compound, symmetry, theory, zero point swelling [% of volume], volume at 300 K [Å³/atom], density at 300 K [g/cm³], static bulk modulus [GPa], bulk modulus at 0 K [GPa], bulk modulus at 300 K [GPa], expt.
2H-NbSe2, P6_3/mmc, r²SCAN+rVV10, 0.29, 22.81, 6.09, 36, 35, 33, "volume 21.44 Å³/atom (diffraction), density 6.3 g/cm³ (2H), bulk modulus 41 GPa"
Ti5Ge3, P63/mcm, r²SCAN, 0.44, 16.17, 5.87, 138, 136, 134, volume 16.06 Å³/atom (diffraction)
Mn5Si3-type Y5Si3, -, r²SCAN, 0.37, 24.99, 4.39, 74, 73, 72, density 4.5 g/cm³ (D8_8)
V3SiC, Cmcm, r²SCAN, 0.62, 11.56, 5.54, 226, 221, 218, -
yttrium germanide Y5Ge3, P6_3/mcm, r²SCAN, 0.31, 25.42, 5.41, 73, 72, 70, density 5.4 g/cm³ (hexagonal)
zirconium oxide Zr3O, R-3c, r²SCAN, 0.42, 18.13, 6.63, 139, 137, 136, volume 17.83 Å³/atom (diffraction)
titanium rhodium boride Ti2Rh6B, Fm-3m, r²SCAN, 0.42, 13.49, 9.91, 250, 246, 241, -
hexagonal close-packed Ru, -, r²SCAN, 0.29, 13.58, 12.36, 337, 333, 328, "volume 13.55 Å³/atom (diffraction), density 12.41 g/cm³ (hcp, 298 K, uncertain), bulk modulus 320.8 GPa (hcp)"
δ1-MoN, -, r²SCAN, 0.61, 10.18, 8.97, 366, 358, 352, "MoN (P63mc): volume 10.01 Å³/atom (diffraction), bulk modulus 345 GPa (powder, synchrotron X-ray diffraction in a diamond anvil cell); MoN (hexagonal): density 9.18 g/cm³ (theoretical (full) density)"
vanadium phosphide V2P, Pnma, r²SCAN, 0.53, 12.66, 5.81, 217, 213, 210, -
titanium silicide Ti5Si4, Pnma, r²SCAN, 0.56, 15.23, 4.26, 149, 146, 144, "Ti5Si4 (tetragonal, P41212): density 4.25 g/cm³"
cobalt aluminum boride Co20Al3B6, Fm-3m, r²SCAN, 0.83, 9.84, 7.71, 224, 218, 212, -
A15 Zr3Au, -, r²SCAN, 0.24, 21.07, 9.27, 124, 122, 120, volume 20.64 Å³/atom (diffraction)
tetragonal MoGe2, -, r²SCAN, 0.41, 15.19, 8.79, 176, 173, 169, "density 8.91 g/cm³ (β, MoSi2 type, X-ray); MoGe2 (Pnma): volume 15.65 Å³/atom (diffraction)"
B20 CoSi, -, r²SCAN, 0.62, 10.64, 6.79, 245, 239, 234, "density 6.65 g/cm³ (cubic), bulk modulus 207 GPa"
MnP-type RhAs, -, r²SCAN, 0.39, 15.78, 9.35, 171, 168, 162, "volume 15.09 Å³/atom (diffraction), density 9.72 g/cm³ (cherepanovite)"